Compound & Space group & System & observed & Theory & Remark & Result \\
\hline
Ti3C2 MXene & P63/mmc & at 8 GPa & - & DFT-PBEsol & - & length of lattice vector a 2.998 Å; unit-cell edge length c 14.69 Å; density ρ 4.870 g/cm3; mean nearest-neighbor separation 2.055 Å; min. C–1NN distance 2.032 Å; first-shell C bond distance (max.) 2.147 Å \\
RbTl$_2$CrF$_6$ & Fm-3m, #225 & - & - & PBE+U & - & enthalpy of formation -2.66 eV/atom \\
GeSi7 & P-4m2 & - & - & DFT-r2SCAN & - & volume per atom 20.4 Å3/atom \\
Ta$_3$Ru$_8$Al & R3m, #160 & - & - & DFT-PBEsol & - & enthalpy of formation 0.00 eV/atom \\
NbWMo2S8 & Cm & at 1.5 GPa & - & PBE+D3(BJ) & - & length of lattice vector a 24.13 Å; cell parameter along the b axis 3.178 Å; unit-cell edge length c 5.510 Å; density ρ 5.855 g/cm3; mean nearest-neighbor separation 2.404 Å; min. Mo–1NN distance 2.399 Å \\
willemite-II Si$_3$N$_4$ & I-43d, #220 & at 12 GPa & Si3N4 (P63/m) at ambient pressure: highest zone-centre phonon 1047 cm⁻¹ (Raman) & DFT-PBEsol & without LO-TO splitting & highest phonon wavenumber at q = 0 (without LO–TO splitting) 971 cm-1 \\
ZrSi & P6$_3$/mmc, #194 & - & - & DFT-r2SCAN & doubtful: the k-mesh, or the interpolation on it, may be too coarse & density of states within about 0.2 eV of the Fermi energy 0.297 states/eV per atom; ⟨v$_F$⟩ 4.836 10⁵ m/s \\
TiCr$_2$Ge$_6$ & C222, #21 & - & - & BLYP & - & calculated band gap 0.00 eV \\
NbTeF2 & P4/mmm & - & - & SevenNet-l3i5 (machine-learned potential) & - & bulk elastic modulus 84 GPa \\
YGa$_2$N$_3$ & C2/c, #15 & - & - & PET-OMat-S (machine-learned potential) & - & volume per atom 11.7 Å3/atom \\
ZrTaNbN$_3$ & Imm2, #44 & +1% uniaxial strain along [100] & - & rev-vdW-DF2 & - & density of states within about 0.2 eV of the Fermi energy 0.383 states/eV per atom \\
WMo3Ni4 & P-6m2 & - & - & DFT (LDA) & doubtful: it includes the strain energy of another functional's geometry & enthalpy of formation 0.19 eV/atom \\
VMoN$_2$ & P-6m2, #187 & on the lattice of TiMoN2 & - & PET-OMAD-S (machine-learned potential) & without LO-TO splitting & highest phonon wavenumber at q = 0 (without LO–TO splitting) 554 cm-1 \\
Bi$_3$SbTe$_6$ & R3m, #160 & -0.5% biaxial strain in the (001) plane & - & PET-OMat-S+D3(BJ) (machine-learned potential) & - & volume per atom 33.3 Å3/atom \\
Au$_4$PbSnP$_4$ & Amm2, #38 & at 1 GPa & - & DFT-PBE & - & calculated band gap 0.00 eV \\
HfZr$_3$Cr$_2$N$_6$ & P-3m1, #164 & - & - & DFT-PBE & - & enthalpy of formation -1.03 eV/atom \\
AgAlSSe & R3m & +1.5% biaxial strain in the (0001) plane & - & r²SCAN+D3(BJ) & doubtful: so small a gap may close between the k-points & calculated band gap 0.03 eV \\
Mn$_3$Ni$_3$Sn$_2$ & Pm, #6 & - & - & DFT-PBE & - & density of states within about 0.2 eV of the Fermi energy 0.733 states/eV per atom; DOS spin polarization near E$_F$ -3.34 %; largest local magnetic moment (spin contribution) 3.316 μ_B \\
As$_2$Se$_3$ & - & sheet, +1.2% uniaxial strain in its plane, at right angles to a shortest lattice vector & - & PBE0@PBE & - & ionization potential (IP) 5.89 eV \\
In2Ga3PAs4 & R3m & - & - & PET-MAD-S 1.6+D3(BJ) (machine-learned potential) & - & lowest zone-centre optic mode frequency (negative when imaginary) 37.47 cm-1 \\
zinc-blende SiGe & F-43m & at 4 GPa & - & DFT-PBEsol & - & length of lattice vector a 5.476 Å; density ρ 4.075 g/cm3; mean nearest-neighbor separation 2.371 Å; ⟨d$_{NN}$⟩ (Si site, 4-fold coordination) 2.371 Å \\
HfMn$_6$Sn$_6$ & P6/mmm, #191 & - & - & PET-OMat-S (machine-learned potential) & - & volume per atom 17.5 Å3/atom \\
YAl$_3$B$_2$N$_6$ & P3m1, #156 & - & - & PET-MAD-S 1.6 (machine-learned potential) & - & lowest zone-centre optic mode frequency (negative when imaginary) -90.38 cm-1 \\
B2 CuZr & - & -0.5% uniaxial strain along [110] & - & SevenNet-0 (machine-learned potential) & - & E$_{strained}$ − E$_{unstrained}$ 0.051 meV atom⁻¹; uniaxial normal stress (compression negative) -0.186 GPa \\
tetragonal BaTiO3 & P4mm & -0.8% uniaxial strain along [001] & unstrained BaTiO3 (P4mm): band gap 3.2 eV & DFT-HSE06 & - & calculated band gap 3.22 eV \\
wurtzite AlP & - & -1% biaxial strain in the (0001) plane & - & GFN1-xTB (tight binding) & - & lowest zone-centre optic mode frequency (negative when imaginary) 92.30 cm-1 \\
WCr2Si6 & C222 & - & - & DFT-PBEsol & - & calculated band gap 0.16 eV \\
K$_2$SnCSiO$_7$ & P2$_1$/m, #11 & - & - & DFT-PBEsol & - & enthalpy of formation -2.06 eV/atom \\
PdNi$_3$ & Cmmm, #65 & - & - & DFT-PBE & - & volume per atom 12.1 Å3/atom \\
CsSrFeO3 & Cmce & - & - & PBE+U & - & enthalpy of formation -2.17 eV/atom \\
Ta$_2$CN & Pmmm, #47 & - & - & DFT-PBE & - & density of states within about 0.4 eV of the Fermi energy 0.365 states/eV per atom \\
CaZnAsI & P3m1, #156 & - & - & r²SCAN+D3(BJ) & doubtful: it includes the strain energy of another functional's geometry & enthalpy of formation -0.88 eV/atom \\